TiNiSi4 [R-3m] / MS0 / average volume per atom: 14.6 Å³/atom
Mg5Au [P4/mmm] / MACE-MPA-0 (machine-learned potential) / average volume per atom: 21.4 Å³/atom
Zr4Sc2C3 [C2/m] / PET-MAD-S 1.6 (machine-learned potential) / average volume per atom: 17.7 Å³/atom
Ti4Pt4In2BiSb [I-4] / DFT-HSE06 / average volume per atom: 19.9 Å³/atom
coesite (SiO2) / DFT-PBEsol / average volume per atom: 11.6 Å³/atom; vs observed: volume = 12.71 Å³/atom (diffraction)
Zn5In2S8 [I-4m2] / PET-OMAD-S (machine-learned potential) / average volume per atom: 21.1 Å³/atom
YRhH6 [R-3m] / DFT-PBEsol / average volume per atom: 7.9 Å³/atom
4H-ZnS, +1.2% biaxial strain parallel to (0001) / Stillinger-Weber (force field) / average volume per atom: 20.0 Å³/atom; vs observed: unstrained ZnS (4-layer polytype, P63mc): volume = 19.81 Å³/atom (diffraction)
V3Mo2 [R-3m] / DFT-PBEsol / average volume per atom: 13.8 Å³/atom
Al3BN2P2 [Pm] / N12 / average volume per atom: 12.7 Å³/atom
Pd5PtAg2 [P2/m] / PET-OMat-S (machine-learned potential) / average volume per atom: 15.8 Å³/atom
Sr2CuAuO4 [P4/mmm] / mBEEF (remark: doubtful: the cell isn't fully relaxed) / average volume per atom: 15.4 Å³/atom
CaZn2Ga4 [I4/mmm] / DFT-HSE06 / average volume per atom: 18.9 Å³/atom
HfZr2VN4 [P2/m] / DFT-r2SCAN / average volume per atom: 11.4 Å³/atom
Mg2GeSiN4 [I-4] / MACE-MPA-0+D3(BJ) (machine-learned potential) / average volume per atom: 11.2 Å³/atom
Na2MgHgF6 [R3], +0.5% uniaxial strain along [1-100] / DFT-r2SCAN / average volume per atom: 13.3 Å³/atom
Sb2AlNAs2 [P3m1] / DFT (LDA) / average volume per atom: 22.1 Å³/atom
Y2Si3 [Imm2] / rSCAN / average volume per atom: 21.4 Å³/atom
LiYPdPb [F-43m] / SevenNet-0 (machine-learned potential) / average volume per atom: 20.1 Å³/atom
CTiV [P3m1], 1:1 superlattice / GFN1-xTB (tight binding) / average volume per atom: 11.3 Å³/atom
Li2BaBiP [I4mm] / PET-OMat-S (machine-learned potential) / average volume per atom: 24.9 Å³/atom
PbCdSn2Se4 [P2/m], uniaxial strain ε = +0.75% along [100] / DFT-PBEsol / average volume per atom: 25.9 Å³/atom
CsKSe [R-3m] / MACE-MPA-0 (machine-learned potential) / average volume per atom: 45.6 Å³/atom
Ba5Ca [P4/mmm] / DFT-r2SCAN / average volume per atom: 61.5 Å³/atom